First-principles data

## O2Si (space group P3221), under 9 GPa
DFT (PBEsol) results
calculated bandgap: 6.19 eV
experimental value: O2Si (quartz, P3121) at ambient pressure: band gap = 9.0 eV (approximate)

## Pt2Mo-type VNi2 (space group Immm), +3% uniaxial strain along [100]
DFT (PBEsol) results
length of lattice vector a: 2.572 Å
lattice parameter b: 3.433 Å
c: 7.531 Å
density: 8.407 g/cm3
mean nearest-neighbour distance: 2.483 Å
min. V–1NN distance: 2.487 Å
experimental value: VNi2 (Immm): a = 2.559, b = 3.549, c = 7.641 Å (diffraction, on the paper's own axes)

## TaP (space group P-6m2)
DFT (PBE) results
mean atomic volume: 15.9 Å³/atom

## Cl3Ge2Hg2N3 (space group R3)
DFT (PBEsol) results
formation energy per atom: 0.00 eV/atom

## PbSe (space group F-43m)
GW (G₀W₀@PBEsol) results
calculated bandgap: 0.97 eV
experimental value: PbSe (Fm-3m): band gap = 0.27 eV (approximate)

## F2HP (space group P212121)
rev-vdW-DF2 results
remark: doubtful
hole conductivity effective mass (directional harmonic mean): 1.569 m_e

## ordered Sn0.25Ge0.75O2 (space group Cmmm), uniaxial [010] strain of +1.2%
PBE+D3 results
calculated bandgap: 1.17 eV

## BrCl5Na6 (space group Cmmm)
DFT (PBE) results
maximum first-shell bond length around sodium: 2.959 Å

## 4H-Ge, +2.25% biaxial strain parallel to (0001)
GFN1-xTB (tight binding) results
mean atomic volume: 25.1 Å³/atom
experimental value: unstrained Ge (Fd-3m): volume = 22.63 Å³/atom (298 K, diffraction)

## Gd2SeP (space group R-3m), +0.5% biaxial strain in the (0001) plane
r2SCAN meta-GGA results
avg. Fermi velocity vF: 6.224 10⁵ m/s
maximum site-projected spin moment: 6.809 Bohr magnetons

## GaIn2O6Sc (space group R3)
GW (G₀W₀@PBE) results
calculated bandgap: 4.05 eV

## LaNaO2 (space group R-3m), under 10 GPa
DFT (PBEsol) results
mean atomic volume: 17.8 Å³/atom

## Ge5Se2Te3 (space group R-3m)
WC results
remark: doubtful: the gap is so narrow that the bands may be inverted
hole conductivity effective mass (directional harmonic mean): 0.032 m_e

## Ni3Al (space group P-6m2)
DFT (PBEsol) results
mean atomic volume: 11.2 Å³/atom

## GeRuV6 (space group Pm-3)
DFT (PBE) results
mean atomic volume: 13.6 Å³/atom

## ScGaO3 (space group R32)
MACE-MPA-0 (machine-learned potential) results
elastic tensor component C44: 68.35 GPa

## ordered InGa0.5Al0.5Se3 (space group R3), uniaxial [0001] strain of +1.5%
DFT (PBEsol) results
energy difference ΔE with respect to the unstrained lattice: 1.345 meV/atom
σ (uniaxial, tension positive): 1.288 GPa

## ordered In0.5Al1.5O3 (space group Cm)
DFT (PBE) results
mean atomic volume: 10.7 Å³/atom

## TaNbV2O8 (space group P-1), spins ferromagnetic
DFT (PBE) results
mean density of states in a window of roughly ±0.4 eV centred on EF: 0.393 states/eV per atom
spin polarisation near the Fermi level: 88.62 %
maximum site-projected spin moment: 1.739 Bohr magnetons

## Co3MnO16P4 (space group Pm)
r2SCAN meta-GGA results
maximum site-projected spin moment: 3.720 Bohr magnetons

## Mo2Ga5 (space group P4/mbm), +5.4% shear strain between [100] and [001]
WC results
mean density of states in a window of roughly ±0.4 eV centred on EF: 0.490 states/eV per atom

## Ga9Gd2Ru5 (space group I4/mmm)
PBE+U results
mean atomic volume: 16.3 Å³/atom

## Cd3ZnS2Se2 (space group R3m), +3% biaxial strain in the (11-20) plane
DFT (PBEsol) results
lattice strain perpendicular to the (11-20) planes: -2.784 %

## As4Si3 (space group P-43m), cell parameters taken from Ge3As4
DFT-LDA results
electron effective mass m*: 0.30 m_e

## ordered PdGe0.5Si0.5 (space group P4/mmm), under 8 GPa
revTPSS results
mean atomic volume: 13.9 Å³/atom

## CdMnTe2 (space group P3m1), at 1.5 GPa
DFT (PBEsol) results
net magnetization: 1.25 μB per atom

## Al2CaHfO6 (space group P4/mmm)
HSE06@PBE results
calculated bandgap: 4.00 eV

## LiS6W3 (space group P-3m1)
GFN1-xTB (tight binding) results
mean density of states in a window of roughly ±0.2 eV centred on EF: 0.473 states/eV per atom
G_VRH: 42.37 GPa
Young's modulus (Voigt–Reuss–Hill average): 106.5 GPa
elastic tensor component C11: 173.1 GPa
elastic tensor component C12: 41.05 GPa
elastic tensor component C13: 38.77 GPa

## HfO2 (space group Pa-3), at 3 GPa
DFT (PBEsol) results
length of lattice vector a: 5.107 Å
density: 10.49 g/cm3
mean nearest-neighbour distance: 2.085 Å
average distance from the Hf site to its 6 nearest neighbors: 2.085 Å
experimental value: HfO2 (phase not stated) at ambient pressure: density = 10.108 g/cm³ (X-ray diffraction)

## LiGaS2 (space group Cm)
HSE06@PBE results
calculated bandgap: 1.68 eV
experimental value: LiGaS2 (Pna21): band gap = 4.15 eV

## OsSe2 (space group Pnnm)
PET-MAD-S 1.6 (machine-learned potential) results
mean atomic volume: 18.6 Å³/atom
experimental value: OsSe2 (Pa-3): volume = 17.52 Å³/atom (diffraction)

## anatase O2Ti (space group I41/amd), +1.2% biaxial strain parallel to (001)
r2SCAN meta-GGA results
hole conductivity effective mass (directional harmonic mean): 1.450 m_e
experimental value: unstrained O2Ti (anatase, I41/amd): hole mass = 0.8 m_e